How well do first-principles methods describe RbCO2N6 (P-1)?

### Volume
| source | value | notes |
|---|---|---|
| r²SCAN | 14.18 Å³/atom | calculated |
| r2SCAN+rVV10 | 13.49 Å³/atom | calculated |
| experiment | 13.90 Å³/atom | 173 K, diffraction |